Computed values

* tetragonal Al₄CuCo₃ (space group P4/mmm), (110) face, 4.0 Å thick film: BEEF-vdW vacuum work function 4.91 eV
* tetragonal NiCu₆W (space group P4/mmm): PBEsol+DMFT calculated band-gap energy 0.00 eV
* monoclinic CoBaSeSO₈ (space group Cm): B3PW91 (remark: doubtful: it includes the strain energy of another functional's geometry) ΔH_mix relative to BaCoS₂O₈ (C2/m) and BaCoSe₂O₈ (C2/m) 5.287 meV/atom
* hexagonal SnNi₇ (space group P6̄m2), point defect Au(Ni) (site 1 of 3), 1 out of 21: PET-OMat-S (machine-learned potential) substitution energy -0.09 eV
* tetragonal Pd₄Si (space group P4/nbm): PET-OMAD-S (machine-learned potential) volume 14.7 A^3/atom
* Pd2AuCuSn4 (space group P-3m1), (11-20) surface, 10.3 Å film: HSE06 N(E) within ~0.2 eV of E_F 0.394 states/eV per atom
* trigonal Al₃PtIrW₃ (space group P3): HSE06 N(E) within ~0.4 eV of E_F 0.482 states/eV per atom
* SrMg8Zn4 (space group C2/m), neutral Zn-on-Mg antisite (12-fold site), 26-atom cell: r²SCAN (remark: doubtful) N(E) within ~0.4 eV of E_F 0.354 states/eV per atom
* monoclinic GaCu₂Y₂ (space group C2/c), (100) face, 9.1 Å thick film: PBEsol γ_surf 1.27 J m-2
* orthorhombic Al₂InNiIr₂Ti₃ (space group Amm2), (010) face, 6.2 Å thick film: r²SCAN nearest-neighbor distance averaged over all atoms 2.530 Å, distance between the top and bottom atomic planes of the slab 4.853 Å, shortest nearest-neighbor distance 2.483 Å
* ilmenite magnesium titanate, point defect Cu(Ti), with 25% copper: PBEsol+SOC total magnetization of the cell 0.999 Bohr magnetons, maximum local spin moment 0.402 Bohr magnetons, maximum absolute site-resolved orbital moment m_orb 0.028 Bohr magnetons
* Na4NiTeO6 (space group P-1), neutral Na vacancy (site 1 of 5), 48-atom cell: PBEsol total magnetization of the cell 7 Bohr magnetons, maximum local spin moment 1.533 Bohr magnetons
* tetragonal GaZn₂CaSi (space group I4̄m2), (100) face, 8.0 Å thick film: mBEEF (remark: doubtful) N(E) within ~0.2 eV of E_F 0.279 states/eV per atom
* monoclinic Mn₃Ca₂O₈ (space group C2/m): PET-OMat-S (machine-learned potential) (remark: not the ground state) volume 12.0 A^3/atom [experiment: volume 11.53 Å³/atom (diffraction)]
* TaCoCuAl (space group F-43m), (110) surface, 6.3 Å film: r2SCAN+rVV10 vacuum work function 4.70 eV
* tetragonal In₆K₃Cs (space group I4mm): PBEsol density ρ 4.321 g cm⁻³, nearest-neighbor distance averaged over all atoms 3.163 Å, unit-cell parameter a 6.800 Å, c-axis length 15.61 Å, average distance between Cs and its 12 nearest neighbours 3.974 Å, average distance between K and its 12 nearest neighbours 3.969 Å
* CaRuNiSi2 (space group I-4m2), (100) surface, 7.9 Å film: BEEF-vdW vacuum work function 4.33 eV
* tetragonal Ga₃S₄ (space group I4₁/amd), point defect Hᵢ⁰, 28-site supercell, μ_S at the S-rich limit: PBEsol ΔE_f 0.55 eV
* CaTiO3 (space group R-3), neutral O vacancy, 40-atom cell, from the pure elements: HSE06 ΔE_f 5.95 eV
* MgGdAg (space group P-62m): r²SCAN (remark: not the ground state; doubtful: it relaxed to a cell whose proportions differ from the given one's by over 8%; without LO-TO splitting) highest optical phonon frequency at Γ 255 cm^-1
* cubic FeCrTa₂ (space group Fm3̄m), point defect V(Cr)⁰, periodic cell with 32 atoms: mTASK N(E) within ~0.4 eV of E_F 0.352 states/eV per atom
* orthorhombic Pt₂Co₂LaSi (space group Cmmm): PBEsol net spin moment 0.28 Bohr magnetons per atom
* HfPtSi2 (space group Pmn21), (010) surface, 11.4 Å film: LDA vacuum work function 4.15 eV
* monoclinic CdCu₂GeSTe₃ (space group Cm): PBEsol VRH shear modulus G 22.69 GPa, Young's modulus E in the Hill approximation 60.27 GPa, isotropic Poisson ratio (VRH) 0.328, aggregate compressional wave velocity V_P 3.873 km/s, aggregate shear-wave velocity V_S 1.960 km/s, Debye temperature Θ_D from the average sound velocity 222.1 K
* Nb4SiC2 (space group Cmcm), neutral Nb vacancy (16-fold site), 42-atom cell, from the pure elements: mBEEF (remark: doubtful: it includes the strain energy of another functional's geometry) ΔE_f 3.07 eV
* hexagonal CoIr (space group P6̄m2), (112̄0) face, 4.0 Å thick film: HISS (remark: doubtful: it includes the strain energy of another functional's geometry) γ_surf 1.89 J m-2
* monoclinic Ni₅IrCoMn₂ (space group Cm): MACE-MPA-0 (machine-learned potential) aggregate shear-wave velocity V_S 3.025 km/s, Debye temperature Θ_D from the average sound velocity 440.3 K
* rhombohedral Zn₂Cd₃SSe₄ (space group R3m): MACE-MPA-0+D3(BJ) (machine-learned potential) elastic constant C44 11.66 GPa, isotropic Poisson ratio (VRH) 0.371, aggregate compressional wave velocity V_P 3.740 km/s, aggregate shear-wave velocity V_S 1.693 km/s, Debye temperature Θ_D from the average sound velocity 192.8 K
* PtPd5 (space group P-6m2), (11-20) surface, 6.8 Å film: r²SCAN nearest-neighbor distance averaged over all atoms 2.632 Å, distance between the top and bottom atomic planes of the slab 5.321 Å, shortest nearest-neighbor distance 2.545 Å
* orthorhombic Al₂Ga₅N₇ (space group Imm2): r²SCAN formation enthalpy -0.92 eV atom⁻¹
* trigonal PtSnSe₄ (space group P3̄m1), point defect Bi(Se) (site 4 of 4), 1 out of 24: LDA N(E) within ~0.4 eV of E_F 0.321 states/eV per atom
* monoclinic RhRb₃Cl₅F (space group Cm): LDA (remark: doubtful: it includes the strain energy of another functional's geometry) formation enthalpy -1.75 eV atom⁻¹